{"formula": "(101)-oriented tetragonal Ti2Pt2AlSb surface", "sg": "#122", "xc": "GGA-PBEsol", "γ_surf [J m-2]": 1.9}
{"formula": "AuGa", "sg": "Pnma", "xc": "r2SCAN+rVV10", "net spin moment [μB per atom]": 0.0}
{"formula": "monoclinic tristrontium tungstate", "sg": "#14", "case": "temperature: 300", "xc": "r2SCAN+U", "lattice thermal conductivity along the most conductive direction at 300 K (BTE, r2SCAN+U) [W/m-K]": 1.57, "directionally averaged isotopically pure lattice thermal conductivity κ_lat at 300 K from the Boltzmann transport equation with r²SCAN+U [W/m-K]": 1.45, "four-phonon contribution to the total scattering rate of heat-carrying phonons at 300 K (BTE, r2SCAN+U) [%]": 8.8, "thermal-conductivity-weighted median phonon mean free path Λ50 at 300 K (Boltzmann transport, r2SCAN with Hubbard U) [nm]": 15.8, "r2SCAN+U phonon thermal conductivity in the a direction at 300 K from Boltzmann transport theory [W/m-K]": 1.36, "b-axis κL at 300 K from the phonon BTE with r2SCAN+U [W/m-K]": 1.48}
{"formula": "calcite-type scandium borate", "case": "temperature: 300, grain: 20", "xc": "Boltzmann equation in PET-MAD, on a structure that the potential relaxed and DFT didn't", "relative weight of the Wigner coherence term in κ_lat at 300 K (BTE with an ML interatomic potential) [%]": 2.65, "relative contribution of four-phonon processes to the scattering of heat-carrying modes at 300 K, from the Boltzmann transport equation with a machine-learned potential [%]": 6.0, "phonon mean free path at 50% cumulative lattice thermal conductivity at 300 K (BTE, machine-learning potential) [nm]": 29.3, "300 K lattice thermal conductivity (LTC) along a from the Peierls–Boltzmann equation using a machine-learned potential [W/m-K]": 16.10, "lattice thermal conductivity along the b axis at 300 K from the Boltzmann transport equation with a machine-learning potential [W/m-K]": 16.10, "c-axis lattice thermal conductivity at 300 K from the Boltzmann transport equation with a machine-learned potential [W/m-K]": 17.06, "observed": "thermal conductivity = 23 W/(m K) (along c, 300 K, absolute steady-state longitudinal heat flow)"}